First-principles data

crystal & symmetry & case & theory & remark & result & experiment \\
\hline
WC-type NbN & - & +1.2% shear deformation between [1$\bar{1}$00] and [11$\bar{2}$0] & PET-OMat-S (machine-learned potential) & - & energy relative to the unstrained structure 0.882 meV per atom; shear component of the stress tensor 2.258 GPa & - \\
Ga$_3$AlB$_2$N$_6$ & Amm2 & - & HSE06@PBE & - & calculated minimum direct energy gap 3.308 eV & - \\
FeB-type YNi & Pnma & -0.8% biaxial strain in the (001) plane & MACE-MPA-0 (machine-learned potential) & - & V/N 20.1 Å³ per atom & unstrained YNi (Pnma): volume 20.34 Å³/atom (diffraction) \\
GaSc$_5$N$_6$ & P$\bar{6}$m2 & [0001] axis strained uniaxially by +3% & PET-OMat-S (machine-learned potential) & - & V/N 13.5 Å³ per atom & - \\
Mg$_3$SSe$_2$ & P3m1 & - & PET-MAD-S 1.6+D3(BJ) (machine-learned potential) & - & lowest optical phonon frequency at Γ (imaginary shown as negative) 48.56 cm^-1 & - \\
Pb2YNbO6 & Fm-3m & - & PBE & - & electron effective mass 0.28 m_e & - \\
Al$_2$PbSnO$_6$ & Pmm2 & - & PBEsol & doubtful & density of states within about 0.2 eV of the Fermi energy 0.296 states/eV per atom & - \\
Sc$_3$C$_2$F & P$\bar{3}$m1 & P3m1 ordered phase, 33% dissimilar pairs & SevenNet-l3i5 (machine-learned potential) & - & relative energy taking the P$\bar{3}$m1 atomic ordering with 33% unlike-species pairs as zero -0.001 meV per atom & - \\
CrN & I4/mmm & -2.4% isotropic strain within the (001) plane & PBE & - & net magnetization 0.00 μ_B/atom & - \\
rock-salt SrSe & Fm-3m & +1.2% uniaxial strain along [001] & PBEsol & doubtful & electron effective mass 0.38 m_e & - \\
YSc$_2$InN$_4$ & R3m & - & MACE-MPA-0+D3(BJ) (machine-learned potential) & - & B$_0$ 184 GPa & - \\
Au & Fm-3m & - & PBE & - & C$_{44}$ 28.23 GPa & C44 42 GPa (fcc, 298 K) \\
GaAl$_2$P$_3$ & P3m1 & - & GFN1-xTB (tight binding) & - & lowest optical phonon frequency at Γ (imaginary shown as negative) 73.62 cm^-1 & - \\
PbSi7C8 & P3m1 & - & r2SCAN & - & density 4.632 g cm⁻³; mean NN distance 1.898 Å; a 3.150 Å; unit cell dimension c 20.85 Å; average nearest-neighbor distance at the 4-coordinate Pb site 2.163 Å & - \\
Na$_3$ScI$_6$ & Fm$\bar{3}$m & - & PBE & - & calculated energy gap 2.16 eV & - \\
WSnO4 & P4/mmm & +1.2% biaxial strain in the (110) plane & PBE & - & ε$_⊥$ (normal to the (110) plane) -0.391 % & - \\